compound & space group & system & functional & remark & volume [A^3/atom] & measured \\
\hline
chalcopyrite CdGeAs2 & I-42d & -1.5% uniaxial strain along [110] & MACE-MPA-0+D3(BJ) (machine-learned potential) & - & 25.2 & - \\
zirconium(IV) nitride & R$\bar{3}$m & biaxially strained by -1.6% in the (0001) plane & DFT-PBEsol & - & 11.8 & unstrained Zr3N4 (I-43d): volume = 10.94 Å³/atom (diffraction) \\
carobbiite (potassium fluoride) & - & biaxially strained by -1.6% in the (111) plane & SCAN & - & 18.3 & unstrained KF (Fm-3m): volume = 19.11 Å³/atom (diffraction) \\
montroydite (mercuric oxide) & Pnma & - & rev-vdW-DF2 & doubtful: two programs disagree under rev-vdW-DF2 & 16.7 & volume = 16.07 Å³/atom (diffraction) \\
LaAuGe2 & R-3m & - & DFT (LDA) & - & 20.8 & - \\
Ba-Sr-Pd compound BaSr$_3$Pd & Pm$\bar{3}$m & - & PET-OMat-S (machine-learned potential) & - & 47.1 & - \\
Au$_2$Si (gold silicide) & Cmc2$_1$ & - & DFT-r2SCAN & - & 18.4 & - \\
2H-tungsten diselenide & P6$_3$/mmc & at 3 GPa & DFT (LDA) & - & 18.5 & WSe2 (P63/mmc) at ambient pressure: volume = 20.26 Å³/atom (diffraction) \\
C40 CrSi2 & P6222 & - & BLYP & - & 12.4 & volume = 12.02 Å³/atom (diffraction) \\
lead selenide & R$\bar{3}$m & - & DFT-r2SCAN & - & 29.5 & PbSe (Fm-3m): volume = 28.71 Å³/atom (diffraction) \\
Zr$_3$SeTe$_5$ & P3m1 & biaxially strained by -0.8% in the (0001) plane & HSE06+D3(BJ) & - & 26.8 & - \\
FrNa$_2$TaO$_4$ (francium sodium tantalum oxide) & I$\bar{4}$2m & - & DFT-PBEsol & - & 18.3 & - \\
Ta-Ru compound Ta$_3$Ru & Pm$\bar{3}$n & - & HSEsol+SOC & - & 16.5 & - \\
NaAgS (sodium silver sulfide) & F$\bar{4}$3m & - & PET-OMAD-S (machine-learned potential) & - & 19.9 & - \\
Ge$_4$Sn$_2$S$_4$TeSe & Cm & - & DFT-r2SCAN & doubtful: it relaxed to a cell whose proportions differ from the given one's by over 8% & 24.5 & - \\
Ge$_3$Ga$_3$Sb$_3$Se$_2$S & P31m & - & DFT (LDA) & doubtful: it relaxed to a cell whose proportions differ from the given one's by over 8% & 25.2 & - \\
HfZr$_2$C$_3$ (hafnium zirconium carbide) & P3m1 & biaxially strained by -1.6% in the (0001) plane & DFT-HSE06 & - & 15.9 & - \\
Pt$_2$TiS$_3$Se$_3$ & Cm & - & PET-OMAD-S+D3(BJ) (machine-learned potential) & - & 18.2 & - \\
LiI & P63/mmc & - & DFT-PBEsol & - & 30.7 & LiI (Fm-3m): volume = 27.00 Å³/atom (diffraction) \\
Sc$_3$CoAl$_3$Ge$_2$ (scandium cobalt aluminum germanide) & P$\bar{6}$2m & biaxially strained by +1.5% in the (10$\bar{1}$0) plane & DFT-r2SCAN & - & 17.1 & - \\
W-Ir compound W$_7$Ir & C2/m & - & r²SCAN+SOC & - & 15.7 & - \\
Be$_4$CdS$_2$Se$_3$ & Imm2 & uniaxial strain ε = +3% along [010] & DFT-r2SCAN & - & 18.3 & - \\
Ni-Ag-Au-In compound Ni$_3$AgAu$_2$In$_6$ & R$\bar{3}$ & - & DFT-PBEsol & - & 19.3 & - \\
ordered MgS$_{0.2}$Se$_{0.2}$Te$_{0.6}$ & R3m & uniaxial strain ε = -0.8% along [0001] & DFT (LDA) & - & 29.2 & - \\